- Ti<sub>6</sub>ZnSn (space group P-6m2): r²SCAN volume 17.1 Å^3/atom
- VFe4Co (space group P3m1): r²SCAN volume 11.9 Å^3/atom
- CaInSb (space group Cmcm): vdW-DF-cx volume 30.3 Å^3/atom
- FeGa<sub>4</sub>Al (space group I4/mcm): r²SCAN volume 15.8 Å^3/atom
- InSbTe<sub>3</sub> (space group R3m): r2SCAN+rVV10 volume 32.1 Å^3/atom
- Mg2Si (space group Fm-3m): r²SCAN volume 21.1 Å^3/atom [measured: volume 21.22 Å³/atom (diffraction)]
- Ti<sub>5</sub>FeSb<sub>2</sub> (space group I4/mcm): r²SCAN volume 17.4 Å^3/atom [measured: volume 17.76 Å³/atom (diffraction)]
- TiPd (space group P4/nmm), no spin: r²SCAN volume 15.7 Å^3/atom [measured: TiPd (Pm-3m): volume 16.08 Å³/atom (diffraction)]
- Zn<sub>2</sub>Mn<sub>3</sub>O<sub>8</sub> (space group P6<sub>3</sub>mc): HSE volume 10.2 Å^3/atom
- YPt<sub>2</sub>Si (space group Pnma): r²SCAN volume 17.4 Å^3/atom
- Mg3Rh5B2 (space group P4/mbm): r²SCAN volume 13.0 Å^3/atom
- Ti<sub>3</sub>TaGa<sub>2</sub>N<sub>2</sub> (space group P3m1): r²SCAN volume 13.1 Å^3/atom
- ullmannite-type IrSbS: r²SCAN volume 18.7 Å^3/atom [measured: IrSbS (Pca21): volume 18.23 Å³/atom (diffraction)]
- SnV<sub>6</sub>O<sub>12</sub> (space group I4/m): r2SCAN+U volume 11.3 Å^3/atom
- La8PbBi5 (space group I-4): r2SCAN+rVV10 volume 34.3 Å^3/atom
- elpasolite Rb2NaBiF6: r²SCAN volume 18.1 Å^3/atom [measured: volume 18.24 Å³/atom (diffraction)]
- Fe<sub>13</sub>Ti<sub>7</sub>O<sub>30</sub> (space group P1): r²SCAN volume 10.3 Å^3/atom
- NaLiS (space group P4/nmm): r²SCAN volume 17.4 Å^3/atom
- Pd<sub>2</sub>Te<sub>3</sub> (space group R-3m): optB86b-vdW volume 23.8 Å^3/atom
- NbCoAs (space group Pnma): r2SCAN+rVV10 volume 13.8 Å^3/atom
- Rb7O3F (space group Cmcm): r²SCAN volume 26.9 Å^3/atom
- Sc3TaN4 (space group P63/mmc): r²SCAN volume 11.0 Å^3/atom
- V<sub>3</sub>Mn<sub>4</sub>Al (space group Pmmm), no spin: r²SCAN volume 11.7 Å^3/atom
- CaMn<sub>4</sub>Al<sub>8</sub> (space group I4/mmm): r²SCAN volume 16.0 Å^3/atom
- NiSe (space group R3m): r2SCAN+rVV10 volume 15.7 Å^3/atom [measured: NiSe (P63/mmc): volume 15.51 Å³/atom (diffraction)]
- Th<sub>2</sub>NiSi<sub>2</sub> (space group C2/m): r²SCAN volume 20.9 Å^3/atom
- tetragonal SrMoO<sub>4</sub>: r²SCAN volume 14.6 Å^3/atom [measured: volume 14.59 Å³/atom (diffraction)]
- Mn<sub>4</sub>As<sub>3</sub> (space group C2/m): r²SCAN volume 17.1 Å^3/atom
- Li<sub>7</sub>W<sub>5</sub>O<sub>16</sub> (space group P1): r2SCAN+U volume 10.7 Å^3/atom
- CaSc2Te4 (space group P2/m): r2SCAN+rVV10 volume 31.1 Å^3/atom
- C15 LaRu2 (space group Fd-3m): r²SCAN volume 18.9 Å^3/atom [measured: volume 19.05 Å³/atom (diffraction)]
- Cs2SO4 (space group Pnma): r²SCAN volume 20.3 Å^3/atom [measured: volume 20.00 Å³/atom (diffraction)]